Simulation summary

Q: What does SevenNet-l3i5 (machine-learned potential) give for ordered Sn0.25Ge0.25Si0.5O2 in Cmm2 (biaxial ε∥ = +1.6%, (100) plane)?
A: The volume is 10 Å³/atom.

Task: estimate the DFT-r2SCAN result for ordered MoZr0.5Ti0.5N2 in Pmm2 (in the Cr2ZrTiN4 lattice).
Answer: density of states within about 0.2 eV of the Fermi level 0.528 states/eV per atom

Q: What does MACE-MPA-0+D3(BJ) (machine-learned potential) give for Ge in I4/mmm?
A: The elastic constant C44 is 23.38 GPa, the Poisson's ratio (Hill average) is 0.328, the Vickers hardness (empirical estimate) is 3.615 GPa, the longitudinal speed of sound in a polycrystal is 4.347 km/s, the transverse speed of sound in a polycrystal is 2.200 km/s and the elastic Debye temperature is 253.2 K.
Measurements on Ge (Fd-3m) find a Poisson's ratio of 0.28, a longitudinal speed of sound of 5400 m/s and a transverse speed of sound of 3.1 km/s (293 K). Measurements on Ge (diamond, Fd-3m) find a Knoop hardness of 800 kgf/mm² (298 K). Measurements on Ge (phase not stated) find a Debye temperature of 374 K (low-temperature value).

Q: What does DFT-PBEsol give for SrPbGe2O6 in P4/mmm?
A: The energy of formation is -1.9 eV/atom.

Task: estimate the PBE+D3(BJ) result for B2NP in C2/m (remark: without LO-TO splitting).
Answer: top optical phonon 1246 cm-1

Task: estimate the DFT-PBE result for ordered Ga0.6Al0.4As0.6Sb0.4 in I-4m2 (uniaxially strained by +1.5% along [110]).
Answer: mean transverse strain -0.444 %

Task: estimate the MACE-MPA-0 (machine-learned potential) result for ordered In0.5Al1.5O3 in Pm.
Answer: energy of formation -2.6 eV/atom

Task: estimate the HSE06@PBE result for an atomically thin sheet of GaSe (gallium selenide) (in the GaS lattice).
Answer: computed band gap 2.9 eV

Q: What does DFT (LDA) give for the La-Ag compound LaAg2 in P6/mmm (in the LaZn2 lattice) (remark: without LO-TO splitting)?
A: The top optical phonon is 213 cm-1.

Q: What does PBE+D3(BJ) give for NaLiNbS2 (sodium lithium niobium sulfide) in P3m1?
A: The density of states within about 0.2 eV of the Fermi level is 0.440 states/eV per atom.

Q: What does DFT-PBEsol give for Ga6AlAs6Sb in Cm (pressurized to 4 GPa)?
A: The volume is 23 Å³/atom.

Task: estimate the DFT-PBE result for Hf3ZrO8 in P-4m2.
Answer: energy of formation -3.4 eV/atom

Task: estimate the rSCAN result for Pd3PtGe2Si2 in Pm.
Answer: density of states within about 0.2 eV of the Fermi level 0.284 states/eV per atom

Task: estimate the DFT-r2SCAN result for ordered W0.5Mo0.5N in P-6m2 (62% unlike-species pairs, P-6m2 ordering).
Answer: density of states within about 0.4 eV of the Fermi level 0.529 states/eV per atom and energy relative to the P-6m2 order with 25% unlike pairs 3.885 meV/atom

Q: What does PBE+D3(BJ) give for TiSnP2I2 in Pm (in the HfSnP2I2 lattice)?
A: The mean distance to the nearest neighbour is 2.630 Å and the mean distance from the Ti site to its 8 nearest neighbours is 2.822 Å.

Q: What does DFT-r2SCAN give for an atomically thin sheet of ordered InCl0.5Br0.5 (both in-plane lattice constants changed by +3%)?
A: The mean electron mass is 0.39 m_e.

Task: estimate the PET-OMat-S (machine-learned potential) result for SrGa2As2 (strontium gallium arsenide) in P21/c.
Answer: shear modulus (Hill average) 24.29 GPa, Young's modulus (Hill average) 60.56 GPa, Poisson's ratio (Hill average) 0.246, longitudinal speed of sound in a polycrystal 3.801 km/s, transverse speed of sound in a polycrystal 2.205 km/s and elastic Debye temperature 249.0 K

Q: What does DFT-PBE give for fluorite-type SnO2?
A: The lowest optical phonon at the zone centre (negative if imaginary) is 295.0 cm⁻¹.

Task: estimate the PBE+U result for NaZnVF6 (sodium zinc vanadium fluoride) in P42nm.
Answer: net moment 0.2 μB/atom

Task: estimate the revTPSS result for Si3CGe2 in P3m1.
Answer: computed band gap 0.0 eV

Q: What does DFT-PBE give for the Au-Pd-Sn compound Au3PdSn4 in P2/m (uniaxially strained by -1% along [100])?
A: The density of states within about 0.2 eV of the Fermi level is 0.347 states/eV per atom, the energy relative to the unstrained cell is 0.793 meV/atom and the uniaxial stress, positive in tension is -1.032 GPa.

Q: What does DFT-r2SCAN give for TiRuPd2Si8 (titanium ruthenium palladium silicide) in P2/m (pressurized to 4 GPa)?
A: The lattice constant a is 6.356 Å, the lattice constant b is 3.796 Å, the lattice constant c is 7.852 Å, the density is 5.322 g/cm³, the mean distance to the nearest neighbour is 2.465 Å and the mean distance from the Pd site to its 8 nearest neighbours is 2.498 Å.

Task: estimate the PBEsol+D3(BJ) result for Ga4Al4N7As in Pm.
Answer: density of states within about 0.4 eV of the Fermi level 0.055 states/eV per atom

Task: estimate the SevenNet-l3i5 (machine-learned potential) result for Ru4Rh2CoCuAl8 in Cmmm (remark: without LO-TO splitting).
Answer: top optical phonon 375 cm-1

Q: What does DFT-PBEsol give for Pb2TiSnO6 (lead titanium tin oxide) in P4mm (uniaxially strained by -0.5% along [001])?
A: The energy relative to the unstrained cell is 0.115 meV/atom and the uniaxial stress, positive in tension is -0.403 GPa.

Task: estimate the WC result for clinocervantite (SbO2).
Answer: computed smallest direct gap 2.360 eV
When SbO2 (Pna21) is measured, the band gap is 3.26 eV (powder, UV-vis absorption at room temperature).

Task: estimate the GFN1-xTB (tight binding) result for TiSi3C4 in P3m1.
Answer: hole mass (harmonic mean over directions) 1.326 m_e, shear modulus (Hill average) 88.97 GPa, Young's modulus (Hill average) 230.7 GPa, elastic constant C11 356.1 GPa and elastic constant C12 132.1 GPa

Q: What does PET-OMAD-S+D3(BJ) (machine-learned potential) give for ordered HfS1.5Se0.5 in P3m1?
A: The volume is 21 Å³/atom.

Q: What does MACE-MPA-0+D3(BJ) (machine-learned potential) give for BaPbZrHfO6 in I-4?
A: The energy of formation is -3.1 eV/atom.

Q: What does PBE+D3(BJ) give for ZrPtS4 in P2/m (+2.4% uniaxial strain along [010])?
A: The lattice constant a is 5.577 Å, the lattice constant b is 3.694 Å, the lattice constant c is 5.791 Å, the density is 5.781 g/cm³, the mean distance to the nearest neighbour is 2.454 Å and the shortest distance from S to its first shell of neighbours is 2.433 Å.

Q: What does DFT-PBEsol give for AuLiI2 (gold lithium iodide) in R3m?
A: The bulk modulus is 25 GPa.

Task: estimate the DFT-PBE result for the Co-Ni-Cu compound CoNiCu in P3m1 (ε = -2.4% along [11-20], all other strain components zero).
Answer: mean distance to the nearest neighbour 2.443 Å, shortest distance from Co to its first shell of neighbours 2.443 Å and longest distance from Co to its first shell of neighbours 2.562 Å